ZrTe2 (P-3m1), sheet, 1 layer / PBE+D3(BJ) / cleavage energy 0.57 J/m²
TaMo, (100) slab, ~10 Å thick, outermost Ta replaced by W / PBE / work function 3.93 eV
theta-aluminum oxide (C2/m) / HSE06@PBE / calculated smallest direct gap 6.763 eV; vs experimental value: Al2O3 (α (corundum), R-3c): band gap 9.0 eV (approximate value)
CdHgTe2 (P3m1), (11-20) facet, 9.2 Å thick / PBEsol / electron affinity 4.07 eV
PdPtGe (Pm), substitutional Zn impurity at the Pd site (site 1 of 3), 16.7% Zn doping / RPBE / density of states within about 0.4 eV of the Fermi level 0.189 states/eV per atom
In2NP (P3m1), (11-20) facet, 9.5 Å thick / PBEsol / surface energy 0.45 J/m²
Ge2SSe (P21/m), two-dimensional structure, number of layers: 2 / rev-vdW-DF2 / ionization energy 4.89 eV; vs experimental value: Ge2SSe (alloy, Pnma): ionisation energy 5.6 eV (XPS)
hcp rhodium metal (P63/mmc) / AM05 / density of states within about 0.2 eV of the Fermi level 1.568 states/eV per atom / mean Fermi velocity 4.202 10⁵ m/s
FeCoPtPdNi8 (Pm) / revPBE / density of states within about 0.4 eV of the Fermi level 1.224 states/eV per atom / spin polarisation near the Fermi level -65.67 % / largest spin moment on one atom 3.033 μB
Pb5Sb (R32), neutral Pb-on-Sb antisite, 24-atom cell, Pb-rich / SCAN (remark: doubtful: it includes the strain energy of another functional's geometry) / formation energy 0.04 eV
B1 strontium selenide, (110) facet, 11.0 Å thick / LDA / ionization energy 4.24 eV
YAlIn2N4 (R-3m) / PBEsol / lattice constant a 3.252 Å / lattice constant c 31.33 Å / density 6.972 g/cm³ / mean distance to the nearest neighbour 2.260 Å / mean distance from In to its 6 nearest neighbours 2.328 Å / mean distance from Al to its 6 nearest neighbours 2.166 Å
SiGe (P1), substitutional Mg impurity at the Si site (site 3 of 6), 1 out of 12 / PBE / substitution energy 1.60 eV
dhcp Al (P63/mmc) / r²SCAN / density of states within about 0.2 eV of the Fermi level 0.365 states/eV per atom / mean Fermi velocity 13.59 10⁵ m/s
Ag2GeS3 (Cmc21), (100) facet, 5.8 Å thick / LDA / calculated band gap 1.37 eV; vs experimental value: bulk Ag2GeS3 (Cmc21): band gap 1.98 eV (optical absorption edge)
MnCo2Ni (Pmm2) / MEAM (force field) / bulk modulus 188 GPa
GeSiO4 (Cmmm), (100) facet, 9.1 Å thick / SCAN (remark: doubtful: it includes the strain energy of another functional's geometry) / surface energy 1.51 J/m²
Li2AuGa (F-43m), neutral Au antisite on the Li site (next to 4 Ga and 4 Li), 32-atom simulation cell / PBEsol / density of states within about 0.4 eV of the Fermi level 0.291 states/eV per atom
SrBiO2Br (Cmcm), (100) facet, 11.7 Å thick / PBE / mean distance to the nearest neighbour 2.421 Å / distance between the film's outermost nuclei 12.60 Å / shortest distance between two atoms 2.085 Å
ZnZrO3 (R3c) / PBEsol / volume 11.6 Å³ per atom
Ta6NbRu5Cu2 (Pm) / r²SCAN / density of states within about 0.4 eV of the Fermi level 0.572 states/eV per atom
zincblende iron mononitride (F-43m), (110) facet, 7.5 Å thick / r²SCAN (remark: doubtful: it includes the strain energy of another functional's geometry) / surface energy 1.79 J/m²
CsCl-type ScAg, (110) facet, 9.6 Å thick / MACE-MPA-0 (machine-learned potential) / surface energy 1.05 J/m²
HfTiMo2C4 (C2/m) / PBE / formation energy -0.49 eV per atom
NaCl-type sodium bromide / PBE / lattice constant a 6.042 Å; vs experimental value: a = 5.973 Å (299 K, X-ray diffraction)
φ-AgIn2 (I4/mcm), (101) facet, 6.7 Å thick / PBEsol (remark: doubtful: it includes the strain energy of another functional's geometry) / surface energy 0.69 J/m²
nickel monoaluminide (NiAl) (R-3m), neutral interstitial H, Al-rich limit, 32-atom supercell under +1.6% (0001) biaxial strain ({111} of the parent cubic lattice) / LDA (remark: doubtful: it includes the strain energy of another functional's geometry) / formation energy -0.23 eV
Ni2SbTe2 (P63/mmc), two-dimensional structure, number of layers: 2 / LDA / density of states within about 0.2 eV of the Fermi level 0.500 states/eV per atom
SnGeSe2 (P21/m) / rev-vdW-DF2 / lattice constant a 4.426 Å / lattice constant b 4.046 Å / lattice constant c 11.39 Å / density 5.689 g/cm³ / mean distance to the nearest neighbour 2.652 Å / β of the conventional cell 90.78 °
Sr2SnBiP2 (P4mm), (110) facet, 9.4 Å thick / PBE / density of states within about 0.2 eV of the Fermi level 0.417 states/eV per atom
Ti2GaAl (Pmmm), (110) facet, 6.9 Å thick / vdW-DF-cx (remark: doubtful: it includes the strain energy of another functional's geometry) / surface energy 1.98 J/m²
β-titanium trichloride, neutral Ti-site vacancy, 24-atom simulation cell / r2SCAN+rVV10 (remark: doubtful) / net spin moment of the cell 0.067 μB